First-principles data

Crystal, Symmetry, Case, Method, Remark, Result, lab value
diamond cubic silicon, Fd-3m, -, GFN1-xTB (tight binding), -, average volume per atom 22 Å3/atom, "volume = 20.02 Å³/atom (298 K, diffraction)"
Sr2ZrO3F2, P4/nmm, -, r²SCAN, -, average ε∞ 3.084; long-wavelength index of refraction (isotropic average) 1.756; ne − no -0.069, -
Cd4Zn3Se7, R3m, at the lattice parameters of Cd4Zn3S7, revPBE0+SOC, -, theoretical min. direct gap 2.534 eV, -
BaPtAl3, I4mm, -, WC, -, theoretical electronic band gap 0.0 eV, -
TlCu2InCl6, R-3, -, PBEsol, -, average volume per atom 27 Å3/atom, -
Ni6Au3Zn2Cu, C2/m, -, PBEsol+DMFT, -, theoretical electronic band gap 0.0 eV, -
YTeCl, P4/nmm, -, vdW-DF2, -, average volume per atom 28 Å3/atom, -
Hg3Se2Te, P3m1, -, Stillinger-Weber (force field), -, single-crystal elastic constant C44 15.30 GPa; Poisson's ratio (Hill) 0.344; longitudinal wave speed cL in a polycrystal 2.909 km s⁻¹; S-wave velocity of the polycrystalline material 1.419 km s⁻¹; Debye temperature ΘD from the average sound velocity 152.8 K, -
NaCoO2 (sodium cobalt oxide), P4/nmm, -, HSE06, not the ground state, theoretical electronic band gap 2.7 eV, -
RbMg4Sb3, P4/mmm, -, LC-ωPBE+SOC, -, single-crystal elastic constant C33 37.27 GPa; single-crystal elastic constant C44 5.69 GPa; Poisson's ratio (Hill) 0.275; longitudinal wave speed cL in a polycrystal 3.406 km s⁻¹; S-wave velocity of the polycrystalline material 1.899 km s⁻¹; Debye temperature ΘD from the average sound velocity 201.3 K, -
chalcopyrite AgTlSe2, I-42d, -2.25% biaxial strain in the (100) plane, r²SCAN, -, frequency of the lowest Γ-point optical mode (negative values denote imaginary frequencies) 19.81 1/cm, -
MgO (magnesium oxide), P42/mnm, -, HISS, -, theoretical min. direct gap 6.085 eV, MgO (Fm-3m): band gap = 7.7 eV (approximate)
LaSn, Cmcm, -, r²SCAN, -, density 6.625 g/cm3; ⟨dNN⟩ 3.186 Å; unit-cell edge length a 4.836 Å; cell length b 12.01 Å; c lattice constant 4.449 Å; average Sn-site bond length (2 nearest neighbors) 3.042 Å, "a = 4.763, b = 11.911, c = 4.409 Å (single crystal, single-crystal X-ray diffraction, on the paper's own axes)"
CdZn2S2Te, P3m1, -, HSE06, -, theoretical min. direct gap 1.227 eV, -
AlGaO2, Cc, -, vdW-DF2, -, mixing enthalpy with respect to Imm2 GaO and Imm2 AlO -76.18 meV atom⁻¹, -
SnPbSi2S6, P312, -, rVV10, doubtful: the gap is so narrow that the bands may be inverted, directionally averaged hole effective mass (harmonic mean) 1.515 mₑ, -
Mg3ZnO4, Pm-3m, at 15 GPa, SCAN+rVV10, -, average volume per atom 9 Å3/atom, -
W3Zn2CdAl6, Fmmm, -, r²SCAN, without LO-TO splitting, top zone-centre optical mode 398 1/cm, -
In3AlP3Bi, Cm, -, HISS, -, theoretical electronic band gap 0.5 eV, -
HfPtSi, F-43m, at a pressure of 5 GPa, PBEsol, -, "frequency of the lowest Γ-point optical mode (negative values denote imaginary frequencies) 194.1 1/cm; κl,avg (300 K) 34.52 W m⁻¹ K⁻¹; directionally averaged lattice thermal conductivity at 300 K without isotope scattering 35.64 W m⁻¹ K⁻¹", -
KRbSe, F-43m, -, HSE06, -, theoretical min. direct gap 3.034 eV, -
Ga2Al2P3N, R3m, -, r²SCAN, without LO-TO splitting, top zone-centre optical mode 602 1/cm, -
MgAg2SiSe4, I-42m, +1.5% uniaxial deformation along [001], PET-MAD-S 1.6 (machine-learned potential), -, strain energy 0.659 meV atom⁻¹; σ_uniaxial (tensile > 0) 0.564 GPa, -
SnSiO4, Cmmm, -, vdW-DF3-opt2, -, theoretical electronic band gap 2.2 eV, -
Cd2InAl3O8, R-3m, -, PET-OMat-S (machine-learned potential), -, "frequency of the lowest Γ-point optical mode (negative values denote imaginary frequencies) 126.5 1/cm; κl,avg (300 K) 10.33 W m⁻¹ K⁻¹; κL (⊥ c, 300 K) 8.413 W m⁻¹ K⁻¹; lattice thermal conductivity κL along c at 300 K 14.18 W m⁻¹ K⁻¹; directionally averaged lattice thermal conductivity at 300 K without isotope scattering 10.50 W m⁻¹ K⁻¹", -
LiCaZnF6, P312, at the lattice parameters of LiSrZnF6, vdW-DF-cx, "doubtful: a missing or small moment may come from starting with too little spin, or none", DOS within ~0.2 eV of EF 1.173 states/eV per atom, -
BaSrSn2N4, I-4, -, PBEsol, -, directionally averaged hole effective mass (harmonic mean) 0.956 mₑ; Voigt–Reuss–Hill shear modulus 30.25 GPa; VRH-averaged elastic modulus E 81.38 GPa; maximum phonon frequency at Γ (simulation cell) 652.2 1/cm; Poisson's ratio (Hill) 0.345; longitudinal wave speed cL in a polycrystal 4.558 km s⁻¹, -
MgCd2WO6, R3, at 10 GPa, r²SCAN, -, unit-cell edge length a 5.344 Å; c lattice constant 13.24 Å; density 8.047 g/cm3; ⟨dNN⟩ 1.971 Å; shortest bond length from W to its first coordination sphere 1.907 Å; maximum distance from W to its first-shell neighbors 1.907 Å, -
YPd2Sn, Fm-3m, at 7.5 GPa, AM05, -, average volume per atom 18 Å3/atom, YPd2Sn (Fm-3m) at ambient pressure: volume = 18.81 Å³/atom (diffraction)
Rb3GaH6, Fm-3m, -, r²SCAN, without LO-TO splitting, top zone-centre optical mode 1549 1/cm, -
RbSr2TaO5, Immm, -, BLYP, doubtful: it includes the strain energy of another functional's geometry, heat of formation -2.9 eV atom⁻¹, -
V2MoO8, Cmm2, +2% uniaxial deformation along [100], r²SCAN, -, strain energy 3.601 meV atom⁻¹; σ_uniaxial (tensile > 0) 4.516 GPa, -